DFT results

Within r2SCAN+U, O9Sr3V2Zr (C2) is found to have an electron effective mass of 1.40 m_e. C6Cs2IrLiN6 (Fm-3m) was studied in r2SCAN meta-GGA, where its asymmetry parameter of the electric field gradient at N equals 0.00, its absolute value of the nuclear quadrupole coupling constant of nitrogen equals 3.97 MHz and its frequency of the uppermost N NQR line equals 2.98 MHz. Al3Hf2Ir (P63/mmc) was studied in r2SCAN meta-GGA, where its DOS at the Fermi level (SOC included) equals 0.58 per eV per atom and its atomisation energy per atom including spin-orbit effects equals 5.66 eV/atom. AsO2 (P21/m) was studied in r2SCAN+rVV10, where its cell volume per atom equals 14 Å3/atom. As measured, AsO2 (Pnma) has a volume of 13.63 Å³/atom (diffraction). ScZr (Cmcm) was studied in r2SCAN meta-GGA, where its distance between nearest zirconium atoms equals 2.82 Å and its minimum scandium–zirconium bond distance d_min equals 3.17 Å. C12H16Cl3Cu3N4 (P-1) was studied in r2SCAN+rVV10, where its cell volume per atom equals 11 Å3/atom. IrRu4Zr5 (P4/mmm) was studied in r2SCAN meta-GGA, where its cell volume per atom equals 17 Å3/atom. BiCa2IrO6 (R-3) was studied in r2SCAN meta-GGA, where its maximum sphere-projected spin moment equals 0.77 μB. Within r2SCAN meta-GGA, RhPt2 (Cmcm) is found to have a spontaneous magnetization of 0.44 T and a spin polarization of the density of states at the Fermi level of 10 %. ThGeTe (I4/mmm) was studied in r2SCAN+rVV10, where its average Bader volume of Th equals 22.6 Å3, its average Bader volume of Ge equals 24.5 Å3 and its average Bader volume of Te equals 34.1 Å3. Within r2SCAN meta-GGA, ThCu2Ge2 (I4/mmm) is found to have an unscreened intraband plasma energy of 3.74 eV, a lowest unscreened intraband plasma energy over electric-field directions of 3.42 eV, a ħω of the lowest plasmon of 15.77 eV, a percentage of solar radiation absorbed by an opaque slab of 45 %, a T_vis of a 10 nm film of 20 % and a hyperbolic spectral bandwidth Δ(ħω) of 0.00 eV. Within r2SCAN+rVV10, KCdSeF (P63mc) is found to have a F 2p electron count per atom (filled states) of 5.8 and an occupied F 2p band center relative to the valence band maximum of -3.28 eV. Al4CoMg (Pmma) was studied in r2SCAN meta-GGA, where its single-crystal elastic constant C11 equals 181 GPa, its single-crystal elastic constant C12 equals 57.2 GPa, its single-crystal elastic constant C13 equals 46.4 GPa, its single-crystal elastic constant C22 equals 148 GPa, its single-crystal elastic constant C23 equals 71.3 GPa and its single-crystal elastic constant C33 equals 164 GPa. CrNi3S2Se2 (Cmm2) was studied in r2SCAN meta-GGA, where its Ni 3d partial density of states at the Fermi level per eV per Ni atom equals 1.04, its Cr 3d partial density of states at the Fermi level per eV per Cr atom equals 0.77, its Se 4p partial density of states at the Fermi level per eV per Se atom equals 0.43 and its S 3p partial density of states at the Fermi level per eV per S atom equals 0.34. Within r2SCAN with spin–orbit coupling, Ag2Br2ClNa (Cmc21) is found to have a split-off energy Δ_so of 0.076 eV, a spin splitting of the valence band of 20 meV, a VB spin-splitting coefficient α of 0.23 eV Å and a spin-orbit-induced spin splitting in the conduction band of 0.00 meV. Within r2SCAN meta-GGA, MoNi4Pd (F-43m) is found to have a free-carrier plasma frequency of 3.11 eV, a v_F,rms of 2.29 ×10⁵ m/s, an electrical resistivity times electron MFP of 12.5 ×10⁻¹⁶ Ω m² and a current spin polarisation P of -2 %.